cubic Mg3ZnS4 (P-43m)
functional: HSE06
calculated least direct gap: 4.10 eV

inverse spinel Zn2SnO4 (Imma)
functional: HSE06
calculated least direct gap: 2.81 eV

cubic Ba2YPaO6 (Fm-3m)
functional: HSE06
calculated least direct gap: 5.56 eV

orthorhombic Cd4ZnS5 (Cmc21)
functional: HSE06
calculated least direct gap: 2.37 eV

InGeS (R-3m)
functional: HSE06
calculated least direct gap: 1.05 eV

tetragonal Cd2SnSiP4 (I-4)
functional: HSE06
calculated least direct gap: 1.98 eV
density: 4.41 g/cm³
energy above competing phases: 4 meV/atom

α-vanadyl sulfate
functional: r²SCAN+U
calculated least direct gap: 2.04 eV

monoclinic Cu2CdSiTe2S2 (C2)
functional: HSE06
calculated least direct gap: 1.66 eV
density: 5.18 g/cm³
energy above competing phases: 54 meV/atom

orthorhombic MgB2C2 (Pnnm)
functional: HSE06
calculated least direct gap: 2.62 eV

monoclinic LaBi3Te6 (P21/m)
functional: HSE06
calculated least direct gap: 1.12 eV

chalcopyrite lithium gallium telluride (I-42d)
functional: HSE06+D3
calculated least direct gap: 2.83 eV
calculated band gap with spin-orbit coupling: 2.16 eV
density: 4.94 g/cm³
energy above competing phases: -11 meV/atom
measured: band gap = 2.31 eV (chalcopyrite)

ilmenite NaBiO3 (R-3)
functional: HSE06
calculated least direct gap: 2.78 eV

orthorhombic SiSe (silicon monoselenide) (Cmcm)
functional: HSE06
calculated least direct gap: 0.62 eV

monoclinic CdZn2Te3 (Cc)
functional: HSE06
calculated least direct gap: 1.94 eV

trigonal SrZn2As2 (P-3m1)
functional: HSE06
calculated least direct gap: 1.10 eV
density: 5.40 g/cm³
energy above competing phases: -96 meV/atom

orthorhombic Au2(SeO3)2(SeO4) (Cmc21)
functional: HSE06
calculated least direct gap: 2.81 eV
calculated band gap with spin-orbit coupling: 2.78 eV

defect chalcopyrite CdAl2Te4
functional: r2SCAN
calculated least direct gap: 2.18 eV

monoclinic Sr3Ga2As4 (C2/c)
functional: r²SCANh
calculated least direct gap: 1.65 eV
calculated band gap with spin-orbit coupling: 1.51 eV
density: 4.80 g/cm³
energy above competing phases: -5 meV/atom
measured: density = 4.847 g/cm³ (single crystal, 200 K, calculated from X-ray cell)

cubic Rb2LiScF6 (Fm-3m)
functional: HSE06
calculated least direct gap: 9.39 eV

orthorhombic Sc2W3O12 (scandium tungstate) (Pbcn)
functional: HSE06
calculated least direct gap: 5.87 eV

wurtzite CdO (P63mc)
functional: HSE06
calculated least direct gap: 1.10 eV
calculated band gap with spin-orbit coupling: 1.08 eV
density: 6.54 g/cm³
energy above competing phases: 15 meV/atom
measured: CdO (Fm-3m): smallest direct gap = 2.3 eV (approximate), optical gap = 2.3 eV (undoped); CdO (rock salt, Fm-3m): density = 8.2386 g/cm³ (300 K, X-ray density)

trigonal HgCrTeO6 (P312)
functional: HSE06
calculated least direct gap: 2.20 eV
calculated band gap with spin-orbit coupling: 2.04 eV

Tl2Te3 (Cc)
functional: HSE06
calculated least direct gap: 1.23 eV
measured: Tl2Te3 (C2/c): band gap = 0.68 eV

FeVSbO6 (P42nm)
functional: r²SCANh
calculated least direct gap: 2.37 eV
density: 5.70 g/cm³
energy above competing phases: 1 meV/atom

trigonal Ac2O3 (actinium oxide) (P-3m1)
functional: HSE06
calculated least direct gap: 5.21 eV

monoclinic Sn4TeSe3 (Pm)
functional: HSE06+D3
calculated least direct gap: 1.07 eV
density: 6.56 g/cm³
energy above competing phases: 15 meV/atom

Zn3Ga2Se6 (R3)
functional: HSE06
calculated least direct gap: 2.21 eV
calculated band gap with spin-orbit coupling: 2.11 eV
density: 5.02 g/cm³
energy above competing phases: 22 meV/atom

orthorhombic BaAl2Se4 (Cccm)
functional: HSE06
calculated least direct gap: 4.13 eV

tetragonal Cu2CdSiTe4 (I-42m)
functional: B3LYP
calculated least direct gap: 1.36 eV
calculated band gap with spin-orbit coupling: 1.14 eV
density: 5.41 g/cm³
energy above competing phases: -10 meV/atom
measured: density = 5.86 g/cm³ (stannite, 300 K, X-ray)

anti-Ruddlesden–Popper Ba4As2O (I4/mmm)
functional: HSE06
calculated least direct gap: 1.26 eV

triclinic Fe7Ti5O18 (P1)
functional: r²SCAN+U+rVV10
calculated least direct gap: 1.23 eV

trigonal Cs2SnF6 (cesium hexafluorostannate) (P-3m1)
functional: HSE06
calculated least direct gap: 8.01 eV
density: 4.55 g/cm³
energy above competing phases: -57 meV/atom